SnGe4Si in I-4m2 | PET-OMAD-S (machine-learned potential) | minimum optical phonon frequency ω_min at the Γ point (imaginary modes negative) 53.94 cm⁻¹
WC-type NbN in P-6m2 | DFT (PBEsol) | mass density 8.331 g cm⁻³ | average nearest-neighbor distance ⟨dNN⟩ 2.216 Å | a-axis lattice constant 2.935 Å | lattice constant c 2.856 Å | mean distance between the niobium site and the 6 closest atoms 2.216 Å; vs measured: a = 2.94, c = 2.79 Å (diffraction); NbN (fcc, Fm-3m): density = 8.4 g/cm³ (298 K)
ordered ZnS0.5Se0.5 in P3m1 | DFT (PBE) | cell volume per atom 21.8 Å^3/atom
BaCu2Se2 in I4/mmm, (001) in-plane biaxial strain of -0.5% | DFT (PBEsol) (remark: doubtful) | harmonic mean of the directional hole effective masses 0.236 m0